First-principles data

Calculations on monoclinic BeCd$_{3}$Te$_{3}$S (Cm, No. 8) with GGA-PBEsol (remark: without LO-TO splitting) yield a highest zone-center phonon of 513 cm-1.
Calculations on trigonal ScAlN$_{2}$ (P$\bar{3}$m1, No. 164) with PET-OMAD-S (machine-learned potential) (remark: without LO-TO splitting) yield a highest zone-center phonon of 738 cm-1.
Calculations on rhombohedral MgTiO$_{3}$ (R32, No. 155) with GGA-PBEsol (remark: without LO-TO splitting) yield a highest zone-center phonon of 759 cm-1. Measurements on MgTiO3 (R-3) find a highest zone-centre phonon of 714 cm⁻¹ (powder, 293 K, Raman spectroscopy).
Calculations on Cd4S3Te (Amm2) with LDA (remark: without LO-TO splitting) yield a highest zone-center phonon of 284 cm-1.
Calculations on orthorhombic SnSi$_{3}$O$_{8}$ (Cmmm, No. 65) with PET-OMAD-S (machine-learned potential) (remark: without LO-TO splitting) yield a highest zone-center phonon of 888 cm-1.
With r²SCAN, we obtain for tetragonal Rb$_{2}$MgGeTe$_{4}$ (I$\bar{4}$2m, No. 121) (-1.6% biaxial strain in the (100) plane) (remark: without LO-TO splitting) a highest zone-center phonon of 272 cm-1.
Calculations on cubic RuZnGaAl (F$\bar{4}$3m, No. 216) with GGA-PBEsol (remark: without LO-TO splitting) yield a highest zone-center phonon of 273 cm-1.
Calculations on rhombohedral InAlPSb (R3m, No. 160) with SOGGA (remark: doubtful: differences from other cells or methods may come from unequal k-meshes, smearings or other settings; without LO-TO splitting) yield a highest zone-center phonon of 423 cm-1.